Calculated properties

Rh$_5$B$_4$ (P6$_3$/mmc), +1% uniaxial deformation along [11$\bar{2}$0] | GGA-PBEsol | lattice parameter a 3.319 Å | unit cell dimension c 19.95 Å | D$_{calc}$ 9.679 g cm⁻³ | average nearest-neighbor distance 2.114 Å | d$_{min}$(Rh–first shell) 2.066 Å | longest Rh–X distance (X = first-shell neighbor) 2.287 Å; vs lab value: unstrained Rh5B4 (hexagonal, P63/mmc): a = 3.306, c = 20.394 Å, density = 9.6 g/cm³ (theoretical density from lattice)
BaPbTiSnO$_6$ (P4$_2$/mmc), -2.4% uniaxial deformation along [001] | GGA-PBE | lattice parameter a 5.799 Å | unit cell dimension c 7.953 Å | D$_{calc}$ 7.539 g cm⁻³ | average nearest-neighbor distance 2.156 Å | d$_{min}$(Ti–first shell) 1.934 Å | longest Ti–X distance (X = first-shell neighbor) 2.001 Å
ZrNb$_6$N$_7$ (R$\bar{3}$m) | GGA-PBEsol | lattice parameter a 3.116 Å | unit cell dimension c 53.25 Å | D$_{calc}$ 8.308 g cm⁻³ | average nearest-neighbor distance 2.194 Å
Sr$_2$Pd$_2$In (C2/c), +3% biaxial strain parallel to (100) | r²SCAN | lattice parameter a 10.21 Å | lattice parameter b 6.237 Å | unit cell dimension c 8.617 Å | D$_{calc}$ 6.283 g cm⁻³ | average nearest-neighbor distance 2.941 Å | d$_{min}$(In–first shell) 2.790 Å; vs lab value: Sr2Pd2In (C2/c): a = 10.487, b = 6.035, c = 8.306 Å (Crystal structure determination, on the paper's own axes)
HfZr$_2$O$_6$ (I4/mmm), under 6 GPa pressure | GGA-PBE | lattice parameter a 3.583 Å | unit cell dimension c 15.20 Å | D$_{calc}$ 7.777 g cm⁻³ | average nearest-neighbor distance 2.191 Å | d$_{min}$(O–first shell) 2.188 Å | longest O–X distance (X = first-shell neighbor) 2.198 Å
Ta$_2$WGe$_6$ (C222), -3% uniaxial deformation along [100] | GGA-PBE | lattice parameter a 4.809 Å | lattice parameter b 8.724 Å | unit cell dimension c 6.790 Å | D$_{calc}$ 11.44 g cm⁻³ | average nearest-neighbor distance 2.656 Å | d$_{min}$(W–first shell) 2.653 Å
Ti$_4$CN$_3$ (Cmmm), -0.8% biaxial strain parallel to (010) | GGA-PBEsol | lattice parameter a 5.936 Å | lattice parameter b 8.485 Å | unit cell dimension c 2.963 Å | D$_{calc}$ 5.464 g cm⁻³ | average nearest-neighbor distance 2.096 Å | d$_{min}$(C–first shell) 2.093 Å
MoReS2Se2 (P-6m2) | PBE+D3(BJ) | lattice parameter a 3.151 Å | unit cell dimension c 12.52 Å | D$_{calc}$ 7.778 g cm⁻³ | average nearest-neighbor distance 2.468 Å | d$_{min}$(Mo–first shell) 2.403 Å | longest Mo–X distance (X = first-shell neighbor) 2.403 Å